{"compound": "orthorhombic Os₂Fe₄GaSn", "space_group": "Amm2, #38", "method": "LAK", "remark": "doubtful: it includes the strain energy of another functional's geometry", "formation energy per atom [eV per atom]": 0.21}
{"compound": "orthorhombic Mg₂Zn₅O₇", "space_group": "Imm2, #44", "system": "Imm2 site ordering, fraction of unlike pairs = 48%", "method": "vdW-DF", "formation energy per atom [eV per atom]": -2.14}
{"compound": "monoclinic ordered BiGaTe₁.₅S₁.₅", "space_group": "Pm, #6", "method": "DFT-LDA", "remark": "doubtful: it includes the strain energy of another functional's geometry", "formation energy per atom [eV per atom]": -0.28}
{"compound": "rhombohedral ordered Sn₀.₄Ge₀.₆Se", "space_group": "R3̄m, #166", "method": "optB88-vdW", "remark": "doubtful: it includes the strain energy of another functional's geometry", "formation energy per atom [eV per atom]": -0.39}
{"compound": "tetragonal Al₂S₂Se", "space_group": "I4₁md, #109", "method": "DFT (PBEsol)", "formation energy per atom [eV per atom]": -0.98}
{"compound": "monoclinic AuSn₂Sb₃", "space_group": "Cm, #8", "method": "MACE-MPA-0 (machine-learned potential)", "formation energy per atom [eV per atom]": 0.02}
{"compound": "hexagonal ordered Ta₀.₅Nb₀.₅Ir₃", "space_group": "P6̄m2, #187", "method": "r2SCAN meta-GGA", "formation energy per atom [eV per atom]": -0.71}
{"compound": "tetragonal FeMnAl₂", "space_group": "P4/mmm, #123", "method": "r2SCAN meta-GGA", "remark": "doubtful: it relaxed to a cell whose proportions differ from the given one's by over 8%", "formation energy per atom [eV per atom]": -0.23}
{"compound": "monoclinic Ca₃Al₂In₄", "space_group": "C2/m, #12", "method": "AM05", "remark": "doubtful: it includes the strain energy of another functional's geometry", "formation energy per atom [eV per atom]": -0.37}
{"compound": "Y2Pt3PdAl2", "space_group": "P3m1", "method": "vdW-DF2", "formation energy per atom [eV per atom]": -1.19}
{"compound": "trigonal Ga₄NAsSb₂", "space_group": "P3m1, #156", "method": "r2SCAN meta-GGA", "formation energy per atom [eV per atom]": -0.01}
{"compound": "monoclinic Na₆H₂ClF₃", "space_group": "Cm, #8", "method": "r2SCAN+D3(BJ)", "formation energy per atom [eV per atom]": -1.91}
{"compound": "cubic Ba₂RuCdO₆", "space_group": "Fm3̄m, #225", "method": "r2SCAN meta-GGA", "formation energy per atom [eV per atom]": -1.99}
{"compound": "SbAlBr6", "space_group": "C2/m", "method": "rev-vdW-DF2", "formation energy per atom [eV per atom]": -1.10}
{"compound": "triclinic CaTi₂O₅", "space_group": "P1̄, #2", "method": "SCAN", "remark": "doubtful: it includes the strain energy of another functional's geometry", "formation energy per atom [eV per atom]": -3.43}
{"compound": "tetragonal Sc₂Co₉Ga", "space_group": "P4/mmm, #123", "method": "MACE-MPA-0 (machine-learned potential)", "formation energy per atom [eV per atom]": -0.07}
{"compound": "monoclinic NiNb₂Se₆", "space_group": "C2/m, #12", "method": "DFT-LDA", "remark": "doubtful: it includes the strain energy of another functional's geometry", "formation energy per atom [eV per atom]": -0.69}
{"compound": "TaMnRh2", "space_group": "P4/mmm", "method": "SevenNet-l3i5 (machine-learned potential)", "remark": "doubtful: it relaxed to a cell whose proportions differ from the given one's by over 8%", "formation energy per atom [eV per atom]": -0.37}
{"compound": "rhombohedral In₂Ga₂Al₃P₇", "space_group": "R3m, #160", "method": "r2SCAN meta-GGA", "formation energy per atom [eV per atom]": -0.54}
{"compound": "rhombohedral Mg₂BiSbO₆", "space_group": "R3̄, #148", "method": "DFT (PBEsol)", "formation energy per atom [eV per atom]": -1.95}
{"compound": "tetragonal Ti₅MnRh₄", "space_group": "P4/mmm, #123", "method": "r2SCAN meta-GGA", "formation energy per atom [eV per atom]": -0.71}
{"compound": "rhombohedral HfTa₂CrC₃", "space_group": "R3m, #160", "method": "r2SCAN meta-GGA", "remark": "doubtful: a missing or small moment may come from starting with too little spin, or none", "formation energy per atom [eV per atom]": -0.48}
{"compound": "monoclinic Zr₂Ni₇", "space_group": "C2/m, #12", "expt.": "formation enthalpy = -365.4 kJ/mol (298 K, direct synthesis calorimetry)", "method": "OFR2", "remark": "doubtful: it includes the strain energy of another functional's geometry", "formation energy per atom [eV per atom]": -0.44}
{"compound": "monoclinic ordered Mg₀.₅Hg₀.₅Te₀.₁₂₅S₀.₁₂₅Se₀.₇₅", "space_group": "Cm, #8", "method": "DFT (PBEsol)", "formation energy per atom [eV per atom]": -0.68}
{"compound": "tetragonal BeMn₃Te₄", "space_group": "P4̄m2, #115", "method": "SevenNet-0 (machine-learned potential)", "remark": "not the ground state", "formation energy per atom [eV per atom]": -0.16}
{"compound": "tetragonal Zn₂SnSe₄", "space_group": "I4̄2m, #121", "method": "MS1", "formation energy per atom [eV per atom]": -0.52}
{"compound": "tetragonal Al₄Ni₃Ag", "space_group": "P4̄m2, #115", "method": "DFT (PBEsol)", "formation energy per atom [eV per atom]": -0.33}
{"compound": "trigonal HfSnPt₃Se₁₀", "space_group": "P3m1, #156", "method": "r2SCAN+rVV10", "formation energy per atom [eV per atom]": -0.66}
{"compound": "monoclinic La₂IrGe", "space_group": "P2₁/m, #11", "method": "rMS-RPBEl", "remark": "doubtful: it includes the strain energy of another functional's geometry", "formation energy per atom [eV per atom]": -0.75}
{"compound": "tetragonal ordered In₀.₄Ga₀.₂Al₀.₄P", "space_group": "I4̄m2, #119", "method": "r2SCAN meta-GGA", "formation energy per atom [eV per atom]": -0.53}
{"compound": "monoclinic LaAu₂GaO₄", "space_group": "C2/m, #12", "method": "SevenNet-l3i5 (machine-learned potential)", "formation energy per atom [eV per atom]": -1.56}
{"compound": "monoclinic PtFe₄Ni₃", "space_group": "C2, #5", "method": "DFT (PBEsol)", "formation energy per atom [eV per atom]": -0.04}